Simulation summary

[HSE06 hybrid DFT] Cu2TiO3 [No. 12]: computed band gap Eg = 2.4 eV
[r2SCAN meta-GGA] Cs3NiO4 [No. 121]: heat of formation = -1.1 eV/atom
[r2SCAN meta-GGA] SmIn6Ge [Pmma] (remark: 4f moments left out): net spin moment = 0.0 μB per atom
[r2SCAN meta-GGA] NiWN2 [No. 194]: site magnetic moment (max.) = 1.51 μB, net magnetization = 0.00 T, Fermi-level spin polarization magnitude = 0.0 %, E(lowest non-FM order) − E(FM) = -32 meV per magnetic atom
[PBE+D3] Ag2CO3 (silver(I) carbonate) [No. 1]: volumetric mass density = 5.86 g/cc [expt.: Ag2CO3 (P21/m): density 6.077 g/cm³ (given as specific gravity)]
[r2SCAN meta-GGA] CsCl-type GdAg [No. 221]: volumetric mass density = 8.99 g/cc, energy relative to competing phases = -40 meV per atom, cohesive energy of the solid = 3.71 eV/atom, total DOS at the Fermi energy = 0.57 per eV per atom
[r2SCAN meta-GGA] LiFeNi2 [No. 225]: V/N = 11 Å³/atom
[r2SCAN meta-GGA] Eu2TeF2 [No. 139]: V/N = 22 Å³/atom
[r²SCAN+D4] (ClO2)ClO4 (chloryl perchlorate) [No. 9]: V/N = 16 Å³/atom
[r2SCAN meta-GGA] Ir2BeSi [No. 123]: V/N = 12 Å³/atom
[DFT (PBE)] Heusler ScNi2Sn [Fm-3m]: computed band gap Eg = 0.0 eV
[r²SCAN+rVV10] MnNi6Ge [No. 123]: heat of formation = -0.2 eV/atom
[HSE06 hybrid DFT] Ra3In2O5Cl2 [No. 139]: computed smallest valence-to-conduction band separation at the same k-point = 3.28 eV
[r²SCAN+U] Fe4SiO5(PO4)F [No. 9]: heat of formation = -2.2 eV/atom
[r2SCAN meta-GGA] Mn3Ir [No. 194]: volumetric mass density = 10.49 g/cc, energy relative to competing phases = 28 meV per atom, cohesive energy of the solid = 4.54 eV/atom, total DOS at the Fermi energy = 0.51 per eV per atom [expt.: Mn3Ir (L12 (AuCu3 type), Pm-3m): density 11070 kg/m³]
[r²SCAN+rVV10] Sr2OF2 [Pnma]: net spin moment = 0.0 μB per atom
[G0W0 with spin-orbit coupling] CsLiHgSe2 [No. 119]: computed band gap Eg = 2.1 eV
[r2SCAN meta-GGA] CuBr2 (cupric bromide) [No. 12]: site magnetic moment (max.) = 0.48 μB, net magnetization = 0.00 T, E(lowest non-FM order) − E(FM) = -24 meV per magnetic atom [expt.: ordered moment 0.39 μB (for Cu, at 1.8 K, by neutron diffraction, on a powder)]
[r²SCAN+rVV10] NaRa2Cd2Bi4 [No. 64]: V/N = 34 Å³/atom
[r²SCAN+rVV10] TiVO4 [Imm2]: heat of formation = -3.0 eV/atom
[r2SCAN meta-GGA] BaAgGe5 [No. 119]: V/N = 26 Å³/atom
[DFT (PBE)] SrLuCuS3 [No. 63]: volumetric mass density = 5.48 g/cc, energy relative to competing phases = -46 meV per atom, cohesive energy of the solid = 4.75 eV/atom
[r²SCAN+rVV10] KMn2PS [No. 107]: V/N = 21 Å³/atom
[DFT (PBEsol)] La4I9Br3 [Pm]: V/N = 36 Å³/atom